DFT results

HSE06 gives a (110) slab of zinc-blende ZnSe (12.2 Å film) an electron affinity (EA) of 3.66 eV. Measurements on it find an electron affinity of 4.12 eV ((110) face, photoemission ionisation energy minus band gap).

PBE predicts that a (110) slab of ordered Ta0.5Nb0.5Ru in P4/mmm, #123 (6.5 Å film) has a work function Φ of 4.58 eV.

PBEsol gives α-Ta2C in P-3m1, #164 a mean density of states in a window of roughly ±0.2 eV centred on E_F of 0.236 states/eV per atom and an average electron speed at the Fermi level of 4.387 10⁵ m/s.

PBE gives a (010) slab of Ge3SSeTe in Cm, #8 (10.0 Å film) an IP of 4.98 eV.

PBE+D3(BJ) gives a substitutional N impurity at the O site (1-fold site) in BiAuO3 in Ama2, #40 (16.7% N) a calculated max. energy gap near E_F of 0.505 eV and a calculated energy of the lowest unoccupied state relative to the highest occupied state of 0.000 eV.

LDA gives a thin (110)-oriented layer of InSb (about 9 Å thick, with As for the outermost Sb) an electron affinity (EA) of 4.30 eV.

r²SCAN+rVV10 gives a (110) slab of ordered Hf0.5Ti0.5GeSi in F222, #22 (10.7 Å film) a work function Φ of 4.13 eV.

PBEsol gives ordered Cs0.25Rb0.75H in Pm-3m, #221 a lattice constant a of 6.013 Å.